When monoclinic CrPtS$_4$ (P2/m, monoclinic) is calculated with rev-vdW-DF2, the near-Fermi-level density of states (DOS, window half-width ≈ 0.2 eV) is 0.437 states/eV per atom, the spin polarization around the Fermi energy is 41.44 % and the largest atomic spin magnetic moment is 2.495 μB.
We ran PBEsol on rhombohedral ordered AlP$_{0.75}$As$_{0.25}$ (R3m, rhombohedral) (+1% uniaxial strain parallel to [11$\bar{2}$0]) and found that its volume per atom is 21.2 Å³/atom.
When HfCo2Si (P4/mmm) (+0.5% uniaxial strain along [110]) is calculated with PBEsol, the average strain perpendicular to the loading direction is -0.161 %.
When orthorhombic ordered Zn$_{0.5}$Hg$_{0.5}$Se$_{0.5}$Te$_{0.5}$ (Pmm2, orthorhombic) (+1% biaxial strain in (100), no Poisson relaxation) is calculated with PBE, the total energy per atom referenced to zero strain is 1.749 meV per atom and the ⟨σ$_∥$⟩ (tension positive) is 0.976 GPa.
When monoclinic TiIr$_3$O$_8$ (C2/m, monoclinic) (+1.2% uniaxial strain parallel to [010]) is calculated with SevenNet-l3i5 (machine-learned potential), the volume per atom is 11.0 Å³/atom.
When hexagonal BiI (bismuth monoiodide) (P6$_3$/mmc, hexagonal) is calculated with optB88-vdW, the near-Fermi-level density of states (DOS, window half-width ≈ 0.2 eV) is 1.143 states/eV per atom and the mean Fermi speed is 4.501 10⁵ m/s.
We ran mBJ on rhombohedral NaCrSe$_2$ (R$\bar{3}$m, rhombohedral) and found that its largest atomic spin magnetic moment is 2.854 μB. As measured, NaCrSe2 (R-3m) has an ordered moment of 2.3 μB (for Cr, neutron diffraction).
When GeSiN2O (P21) (+1% uniaxial strain along [010]) is calculated with PBEsol, the unit-cell edge length a is 5.380 angstrom, the b lattice parameter is 5.051 angstrom, the unit cell dimension c is 5.399 angstrom, the crystallographic density D$_x$ is 3.667 g cm⁻³, the avg. NN distance r$_{NN}$ is 1.709 angstrom and the shortest center-to-vertex distance in the O coordination polyhedron is 1.644 angstrom.
When cubic ErNbMo$_4$ (F$\bar{4}$3m, cubic) (-2% uniaxial strain parallel to [110]) is calculated with PBEsol, the volume per atom is 17.6 Å³/atom.
We ran PBE on rhombohedral ordered YSc$_{0.5}$In$_{0.5}$N$_2$ (R3m, rhombohedral) and found that its ΔH$_f$ is -1.24 eV/atom.
We ran PBEsol on wurtzite cadmium telluride (P6$_3$mc, hexagonal) and found that its volume per atom is 34.3 Å³/atom. When CdTe (F-43m) is measured, the volume is 34.01 Å³/atom (diffraction).
When SrMgSe2 (R-3m) is calculated with PBE, the direction-averaged hole mass m$_h$ (harmonic mean) is 0.362 m_e.
We ran LDA (VWN) on PtTiSi2 (Pmn21) and found that its near-Fermi-level density of states (DOS, window half-width ≈ 0.2 eV) is 0.361 states/eV per atom.
We ran CHGNet 0.3.0 (machine-learned potential) on monoclinic ordered Cd$_{0.75}$Zn$_{0.25}$Se (Pm, monoclinic) and found that its lowest Γ-point phonon frequency excluding acoustic modes (imaginary reported as negative) is 18.63 cm^-1.
When tetragonal RbCuVN$_2$ (P$\bar{4}$m2, tetragonal) is calculated with PBEsol, the ΔH$_f$ is -0.34 eV/atom.
We ran PBE on Cs2TlLaCl6 (Fm-3m) and found that its ΔH$_f$ is -2.00 eV/atom.
We ran LDA on hexagonal MgSiN$_2$ (magnesium silicon nitride) (P$\bar{6}$m2, hexagonal) and found that its volume per atom is 12.6 Å³/atom.
When trigonal Pb$_2$GeGa$_5$ (P3m1, trigonal) is calculated with optB88-vdW (remark: doubtful: it includes the strain energy of another functional's geometry), the ΔH$_f$ is 0.12 eV/atom.
We ran PET-OMat-S (machine-learned potential) on hexagonal Ba$_2$Mn$_2$As$_2$O (P6$_3$/mmc, hexagonal) (remark: not the ground state) and found that its isotropic shear modulus μ (Hill approximation) is 24.01 GPa, its Young's modulus (Voigt–Reuss–Hill average) is 62.02 GPa, its C$_{11}$ is 82.51 GPa, its C$_{12}$ is 49.39 GPa, its C$_{13}$ is 28.32 GPa and its C$_{33}$ is 74.14 GPa.
We ran PBE+D3(BJ) on orthorhombic AuAlSSe (Pmm2, orthorhombic) and found that its volume per atom is 20.6 Å³/atom.
We ran PBE on cubic perovskite ScRh$_3$B and found that its ΔH$_f$ is -0.75 eV/atom.
When rhombohedral CrMoN$_2$ (R$\bar{3}$m, rhombohedral) is calculated with WC (remark: not the ground state; doubtful: it includes the strain energy of another functional's geometry), the ΔH$_f$ is -0.40 eV/atom.
When trigonal ordered Hg$_{0.5}$Zn$_{0.5}$Te (P3m1, trigonal) (keeping the CdZnTe$_2$ lattice) is calculated with PBEsol (remark: without LO-TO splitting), the maximum zone-center phonon frequency (no LO-TO splitting) is 174 cm^-1.
When monoclinic InGaAlSb$_3$ (Cm, monoclinic) is calculated with r²SCAN, the crystallographic density D$_x$ is 5.136 g cm⁻³, the avg. NN distance r$_{NN}$ is 2.689 angstrom, the unit-cell edge length a is 14.74 angstrom, the b lattice parameter is 4.446 angstrom, the unit cell dimension c is 6.292 angstrom and the ∠(a, c) of the conventional cell is 115.2 deg.
We ran LDA on Co3Mn2S2 (R-3m) (-4.5% biaxial strain in the (0001) plane) and found that its near-Fermi-level density of states (DOS, window half-width ≈ 0.2 eV) is 0.776 states/eV per atom, its spin polarization around the Fermi energy is 68.24 % and its largest atomic spin magnetic moment is 3.331 μB.
We ran PBEsol on monoclinic HfSn$_3$S$_6$Se$_2$ (Cm, monoclinic) and found that its ⟨d⟩ from the Hf site to its 6 NNs is 2.578 angstrom.
When orthorhombic ordered K$_{0.5}$Na$_{0.5}$Ta$_{0.5}$Nb$_{0.5}$O$_3$ (Pmmm, orthorhombic) ((100)-plane biaxial strain: -2.4%) is calculated with HSE06@PBE, the calculated direct gap E$_g$,dir is 3.866 eV.
When hexagonal NbN (niobium nitride) (P6$_3$mc, hexagonal) is calculated with PBE, the volume per atom is 13.1 Å³/atom. In experiments on NbN (Fm-3m), the volume is 10.52 Å³/atom (diffraction).
When TaNb4N5 (R-3m) is calculated with PET-OMAD-S (machine-learned potential), the isotropic shear modulus μ (Hill approximation) is 153.6 GPa, the Young's modulus (Voigt–Reuss–Hill average) is 400.1 GPa, the C$_{11}$ is 530.2 GPa, the C$_{12}$ is 215.3 GPa, the C$_{13}$ is 270.6 GPa and the C$_{33}$ is 459.6 GPa.
We ran optB88-vdW on tetragonal HgBa$_2$Ca$_2$Cu$_3$O$_8$ (P4/mmm, tetragonal) and found that its calculated band-gap energy is 0.00 eV.
We ran GW (G0W0@LDA) on rock-salt barium sulfide (at 2 GPa) and found that its calculated band-gap energy is 3.56 eV. In experiments on BaS (Fm-3m) at ambient pressure, the band gap is 3.78 eV.
When cubic boron nitride is calculated with LDA, the average electron effective mass is 0.38 m_e.